Computed values

| crystal | symmetry | case | method | remark | result | experiment |
|---|---|---|---|---|---|---|
| Sc2PdAl8 | P4/mmm | - | r2SCAN | - | formation energy per atom -0.5 eV per atom | - |
| Mn6FeSnN2 | Fm-3m | (100) face | r2SCAN | on the Mn2FeSn side of (100), with the saddle 0.33 eV below the gas | E_a(H2(g) dissociative adsorption, r2SCAN) 0 eV | - |
| tetragonal Nb4N3 | - | point defect N_{i} | r2SCAN | - | single-atom nitrogen binding energy in the host 1.20 eV; ΔV_rel(N_i) 2.6 Å³; change in total magnetization of the cell upon insertion of one N atom 0.00 μB | - |
| V4SiC2 | Cmcm | - | PBEsol | - | volume per atom 11 A^3/atom | - |
| V4IrC2 | Cmcm | - | r2SCAN | - | modulus of rigidity (G) 112 GPa; Young's modulus E 296 GPa | - |
| ordered Mg0.125Cd0.875Te | F-43m | (110) face | r2SCAN | on the MgCd3Te4 side of (110), next to Cd and Te | r²SCAN barrier height ΔE‡ for dissociating adsorbed H2 1.63 eV; E_a(H2(g) dissociative adsorption, r2SCAN) 1.542 eV; transition-state energy E_TS for dissociative adsorption of H2 (r²SCAN) 1.54 eV | - |
| black phosphorus | - | - | r2SCAN+rVV10 | - | volume per atom 20 A^3/atom | volume = 19.03 Å³/atom (293 K, diffraction) |
| ScTaO4 (scandium tantalate) | I4_1md | point defect V_{O} (q = 0), O-rich | r2SCAN | - | defect formation energy 7.0 eV | - |
| Ca2Al3Si | R-3m | (11-23) face | r2SCAN | - | surface energy γ 1.0 J/m^2 | - |
| Ti5NbC4 | C2/m | point defect He_{i} | r2SCAN | - | single-atom helium binding energy in the host -2.33 eV; ΔV_rel(He_i) 3.2 Å³; change in total magnetization of the cell upon insertion of one He atom -3.48 μB | - |
| GdRhIn5 | P4/mmm | - | r2SCAN | - | maximum local magnetic moment 7.19 μB; saturation magnetization 0.00 T; absolute DOS spin polarization at E_F 0.00 %; energy of the lowest non-ferromagnetic order relative to the ferromagnetic state -26 meV per magnetic atom | - |
| SnTe5 | P-3m1 | - | r2SCAN+rVV10 | - | volume per atom 31 A^3/atom | - |
| Ba2ZnS3 | Pnma | - | DD-RSH-CAM with spin-orbit coupling | - | calculated band gap 3.5 eV | band gap = 3.18 eV (powder, optical absorption spectrum) |
| Ti8O9 | C2/m | (001) face | r2SCAN | - | vacuum work function 3.2 eV | - |
| orthorhombic indium tungstate | - | - | r2SCAN | - | magnetic moment per atom 0.0 μB/atom | - |
| BaPd3Bi2 | C2/m | - | r2SCAN | - | mass per unit volume 9.99 g/cm^3; formation energy with respect to competing phases 24 meV atom⁻¹; crystal binding energy relative to isolated atoms 3.72 eV per atom; Fermi-level density of states 0.49 per eV per atom | - |